* (010)-oriented Co4Ni surface in Immm, slab thickness = 5.2 Å: HSE12s (remark: doubtful: the cells may be in different spin or electronic states, so their differences needn't come from the stated change) net moment 2.0 μB/atom
* AlFe6GaSi4 in P6/mmm: DFT-r2SCAN net moment 0.8 μB/atom
* CrGaSe3 in P21/m: r2SCAN+rVV10 net moment 0.6 μB/atom
* CoPdNi3 in R3m, (11-20) surface, 3.8 Å film: DFT-PBEsol net moment 0.9 μB/atom
* CoPt3 in I4/mmm: r2SCAN-L net moment 0.7 μB/atom; vs expt.: Co0.25Pt0.75 (Pm-3m): saturation moment per atom = 0.61 μB
* CoIr2Zn, (110)-cut slab, thickness ~8 Å, Ru replacing the outermost Co atoms: DFT-PBEsol net moment 0.2 μB/atom
* Cu4MnPd4 in I4/mmm: DFT-HSE06 net moment 0.5 μB/atom
* WRhNi6 in I4/mmm, (100) surface, 5.5 Å film: DFT-r2SCAN net moment 0.3 μB/atom